NbWS2Se2, 2D sheet, in-plane strain: +0.8%, biaxial by revPBE (remark: doubtful) → WF 5.35 eV
Fe2CoPt (space group Pmm2), -0.8% biaxial strain in the (001) plane by DFT (PBE) → V/N 12.7 Å3/atom
tetragonal Ni2CuAl3 intermetallic (space group P4mm), +2.4% uniaxial deformation along [001] by MACE-MPA-0 (machine-learned potential) → elastic strain energy 2.477 meV/atom, uniaxial normal stress (compression negative) 2.472 GPa
theta-TaN, ε_biax = +1.2% in the (0001) plane by MACE-MPA-0 (machine-learned potential) → lowest ω_opt(Γ) (< 0 if imaginary) 413.3 1/cm
rhombohedral magnesium hafnium tin oxide Mg2HfSnO6 (space group R3) by DFT (r2SCAN) → ΔH_f -2.87 eV/atom
hexagonal zirconium tungsten silicide Zr3W2Si3 (space group P6_3/mcm) by PET-OMat-S (machine-learned potential) → elastic stiffness coefficient c44 65.78 GPa
rhombohedral scandium gallium nitride Sc4GaN5 (space group R-3m) by PET-MAD-S 1.6 (machine-learned potential) → V/N 10.9 Å3/atom
trigonal Ga2AlPAs2 (space group P3m1) by DFT (LDA) → directionally averaged hole effective mass (harmonic mean) 0.144 m0, G_Hill 47.57 GPa, Hill-averaged Young's modulus 118.9 GPa, elastic stiffness coefficient c11 151.5 GPa, elastic stiffness coefficient c12 47.96 GPa
tetragonal niobium phosphide NbP (space group I4_1md), ε_biax = -3% in the (100) plane by PET-MAD-S 1.6+D3(BJ) (machine-learned potential) → V/N 15.1 Å3/atom
β-GaSe by hybrid DFT (HSE06) → computed energy band gap 1.75 eV; vs lab value: band gap 2.0 eV
cubic TiSiO4 (space group F-43m) by DFT (PBE) (remark: doubtful) → directionally averaged hole effective mass (harmonic mean) 1.676 m0
trigonal Pt2Pd intermetallic (space group P-3m1) by DFT (PBE) → DOS near E_F (about ±0.2 eV) 1.902 states/eV per atom, mean magnitude of the group velocity on the Fermi surface 3.355 10⁵ m/s
Al2Cu (space group P4/mmm) by DFT (PBEsol) → computed energy band gap 0.00 eV; vs lab value: Al2Cu (Al2Cu type, I4/mcm): band gap 0 eV (a metal, no gap)
Cd6S3Se2Te (space group P31m), +3% uniaxial strain along [1-100] by DFT (PBE) → average lateral strain -1.053 %
CdHgS2 (space group Cm), -1% uniaxial strain along [100] by PET-MAD-S 1.6 (machine-learned potential) → V/N 25.7 Å3/atom
tetragonal La2CuAl intermetallic (space group P4/mmm), -1.5% uniaxial deformation along [001] by DFT (r2SCAN) → DOS near E_F (about ±0.2 eV) 0.792 states/eV per atom, mean magnitude of the group velocity on the Fermi surface 3.466 10⁵ m/s
CaCu5-type YNi5 by RPBE → magnetic moment per atom 0.25 Bohr magnetons per atom
MgSiO3 (space group C2/m), +1.5% biaxial strain in the (100) plane by DFT (PBEsol) → computed minimum direct band gap 4.862 eV; vs lab value: unstrained MgSiO3 (enstatite, Pbca): band gap 8.8 eV (300 K, normal-incidence specular reflectance)
zinc-blende GaN (space group F-43m) by r2SCAN+rVV10 → G_Hill 112.1 GPa, Hill-averaged Young's modulus 283.5 GPa; vs lab value: GaN (F-43m): Young's modulus 293 GPa (film, Berkovich nanoindentation); GaN (P63mc): shear modulus 118 GPa
orthorhombic Ga5N2As3 (space group Imm2), at a pressure of 12 GPa by DFT (r2SCAN) → longest N bond length in the first coordination shell 2.025 angstrom, change in cell volume -9.917 %
monoclinic Ti2Ni2GeSi (space group P2_1/m), ε_biax = -0.5% in the (010) plane by DFT (LDA) → V/N 12.6 Å3/atom
cubic barium iron oxide BaFeO3 (space group Pm-3m), ferromagnetic by BLYP → V/N 13.0 Å3/atom; vs lab value: BaFeO3 (R3m): volume 13.08 Å³/atom (293 K, diffraction)
4H-SiC, initial symmetry P63mc by LAK (remark: doubtful: it includes the strain energy of another functional's geometry) → total energy with respect to the R3m structure 0.32 meV/atom
cubic NaSbF6 (space group Fm-3m), -0.8% uniaxial deformation along [110] by RPBE (remark: doubtful) → directionally averaged hole effective mass (harmonic mean) 5.235 m0